r²SCAN+rVV10 run on La3RhBi (Pnma) finished: net magnetic moment μ = 0.00 Bohr magnetons per atom
r2SCAN run on SrAg2In2 (Pnma), (013) surface finished: electron work function = 3.56 eV
r²SCAN+rVV10 run on 3R-NbSe2 (R3m) finished: exfoliation energy per unit area = 21.7 meV Å⁻², exfoliation energy without dispersion correction = 4.62 meV Å⁻²
r2SCAN run on KNaO (P4/nmm), (1 0 1)-oriented surface finished: specific surface energy = 0.41 J m⁻²
the study of a defect (r²SCAN+rVV10, against HSE06's band edges, with one trapped carrier's self-interaction removed) run on Mg2CdZn2Te5 (I-4m2), substitutional Cu on the Zn site (Cu_Zn) finished: formation energy of the defect with the Fermi level at mid-gap, under growth conditions that favour it = 0.09 eV, E_form (lowest-energy defect site, midgap E_F, growth conditions favouring the defect) = 0.09 eV
G₀W₀@r²SCAN run on Cs2BaP2O7 (P21/c), gap: G0W0, wavelength: 589, thickness: 500 finished: calculated E_g (G0W0, target gap for shifting the spectrum) = 7.99 eV
r2SCAN run on In7Ga8Al16CrO48 (C2) finished: formation energy from the elements = -2.54 eV per atom
derived from a search for surface states (r²SCAN+rVV10) run on CaCd2P2 (P-3m1) (remark: may differ on a face or cut of like energy) finished: fraction of the bulk semilocal band gap retained at the surface = 98 %
RPBE run on Co6Ge2B (Amm2), (0 1 1)-oriented surface, slab: large finished: RPBE adsorption energy of N = -0.27 eV, RPBE adsorption energy of O = -0.03 eV, RPBE adsorption energy of N relative to that of O = -0.249 eV
r2SCAN run on MoSi2-type FeAl2 (I4/mmm) finished: minimum anti-site pair energy = 1.99 eV
r²SCAN+rVV10 run on La3PtSn (Pnma), (101) surface finished: specific surface energy = 1.07 J m⁻²
r2SCAN run on half-Heusler TiNiSn (F-43m) finished: atomic volume = 17.2 Å³ per atom; vs observed: volume 17.47 Å³/atom (diffraction)
r²SCAN+rVV10 run on K2SnTe3 (Cmce), (110) surface finished: specific surface energy = 0.30 J m⁻²
r2SCAN run on Mg4ZnSe5 (P21), (10-2) surface finished: specific surface energy = 0.48 J m⁻²
r2SCAN run on Ba4Nb25O40 (P2/m), (001) surface finished: r²SCAN adsorption energy of F = -1.561 eV
HSE06 run on ZnAl2GeN4 (Pmn21) finished: calculated direct band gap = 4.44 eV, mass per unit volume = 4.74 g cm⁻³, signed distance to the hull of all other phases (positive above) = -2 meV/atom